Calculated properties

| Compound | Symmetry | Case | Functional | Remark | Highest Γ-point phonon frequency [1/cm] | experiment |
|---|---|---|---|---|---|---|
| perovskite KMgF3 | - | - | PET-OMAD-S (machine-learned potential) | without LO-TO splitting | 469 | highest zone-centre phonon 498 cm⁻¹ (cubic perovskite, highest of three infrared-active f1u modes, infrared absorption) |
| Mg3NF3 | No. 221 | +2.4% biaxial strain in the (111) plane, other dimensions held | PBEsol | without LO-TO splitting | 544 | - |
| TaSi3C4 | No. 156 | - | GFN1-xTB (tight binding) | without LO-TO splitting | 806 | - |
| calcite-type MgCO3 | - | +0.5% biaxial strain in the (0001) plane | PBEsol | without LO-TO splitting | 1443 | unstrained MgCO3 (R-3c): highest zone-centre phonon 1446 cm⁻¹ (single crystal, Raman) |
| VNbCP | R3m | - | MACE-MPA-0 (machine-learned potential) | without LO-TO splitting | 522 | - |
| VWCS | R3m | - | PBEsol | without LO-TO splitting | 714 | - |
| stishovite (SiO2) | - | - | PBEsol | without LO-TO splitting | 926 | highest zone-centre phonon 967 cm⁻¹ (rutile (stishovite), Raman scattering) |
| TiMo | No. 221 | - | EAM (force field) | without LO-TO splitting | 247 | - |
| half-Heusler ScNiSb | F-43m | -0.5% biaxial strain in the (111) plane | PBEsol | without LO-TO splitting | 251 | - |
| RhSe2 | P42/mnm | - | PET-OMAD-S (machine-learned potential) | without LO-TO splitting | 261 | - |
| ordered Ga0.5Al0.5P | No. 156 | - | r2SCAN+D4 | without LO-TO splitting | 447 | - |
| antiperovskite MgCNi3 | - | +2% biaxial strain in the (001) plane, other dimensions held | PBEsol | without LO-TO splitting | 605 | - |
| fluorite-type AuGa2 | - | -1.2% uniaxial strain along [001] | PBEsol | without LO-TO splitting | 151 | - |
| GaSb-I | - | +1% biaxial strain in the (001) plane | PET-MAD-S 1.6 (machine-learned potential) | without LO-TO splitting | 218 | unstrained GaSb (zinc blende, F-43m): highest zone-centre phonon 225.6 cm⁻¹ (Raman scattering) |
| half-Heusler ScPtSb | - | - | PBEsol | without LO-TO splitting | 228 | - |
| antifluorite Mg2Ge | - | at 1.5 GPa | PBE | without LO-TO splitting | 259 | - |
| hcp Mg | P63/mmc | +1.5% biaxial strain in the (10-10) plane | EAM (force field) | without LO-TO splitting | 230 | unstrained Mg (hcp, P63/mmc): highest zone-centre phonon 7.23 THz (290 K, Γ3+ mode, from force-constant fit to measured phonon data) |
| β-Sn | - | +4.5% biaxial strain in the (001) plane, other dimensions held | GFN1-xTB (tight binding) | without LO-TO splitting | 173 | unstrained Sn (β-Sn, I41/amd): highest zone-centre phonon 132.5 cm⁻¹ (Γ5 mode, neutron scattering) |
| TaWMoP3 | No. 156 | - | PET-OMat-S (machine-learned potential) | without LO-TO splitting | 430 | - |
| TiWRuAl | No. 216 | - | PBEsol | without LO-TO splitting | 330 | - |
| HfMoSi | No. 156 | - | PET-OMAD-S (machine-learned potential) | without LO-TO splitting | 424 | - |
| B2 RuAl | - | - | PW91 | without LO-TO splitting | 311 | - |
| zinc-blende CdS | F-43m | - | PET-OMAD-S (machine-learned potential) | without LO-TO splitting | 232 | CdS (F-43m): highest zone-centre phonon 246 cm⁻¹ (film, 4.1 nm, 100 K, in situ resonant Raman) |
| D022 TiAl3 | I4/mmm | -0.8% uniaxial strain along [001] | PET-MAD-S 1.6 (machine-learned potential) | without LO-TO splitting | 345 | - |
| anatase TiO2 | - | at 1.5 GPa | Buckingham (force field) | without LO-TO splitting | 837 | TiO2 (anatase, I41/amd) at ambient pressure: highest zone-centre phonon 639 cm⁻¹ (powder, Raman) |
| KO3Br | R3m | +1.2% biaxial strain in the (0001) plane | PBEsol | without LO-TO splitting | 769 | - |
| YAs | Fm-3m | on the lattice of ScAs | r2SCAN | without LO-TO splitting | 250 | - |
| cubic perovskite YRh3B | - | - | PBEsol | without LO-TO splitting | 548 | - |
| TiMo3 | No. 123 | - | EAM (force field) | without LO-TO splitting | 266 | - |
| ordered Cd0.5Zn0.5Se | No. 115 | at 6 GPa | PBEsol | without LO-TO splitting | 242 | - |
| Ta2RuAl | No. 139 | - | PET-OMAD-S (machine-learned potential) | doubtful: it relaxed to a cell whose proportions differ from the given one's by over 8%; without LO-TO splitting | 377 | - |
| WSiC2 | P3m1 | - | PBEsol | without LO-TO splitting | 779 | - |